First-principles data

Calculations on tetragonal Al2AsP in P-4m2 with PBEsol yield a hole mass (harmonic mean over directions) of 0.283 m_e, a shear modulus (Hill average) of 42.50 GPa, a Young's modulus (Hill average) of 108.2 GPa, a highest zone-centre vibration of the computed cell of 412.9 cm⁻¹, an energy of mixing from AlAs and AlP in the F-43m structure of 6.868 meV/atom and a Poisson's ratio (Hill average) of 0.273.
Calculations on B1 calcium selenide (+1.5% uniaxial strain along [001]) with GW (G0W0 from PBE) yield a computed smallest direct gap of 4.628 eV. Measurements on unstrained CaSe (Fm-3m) find a smallest direct gap of 4.9 eV.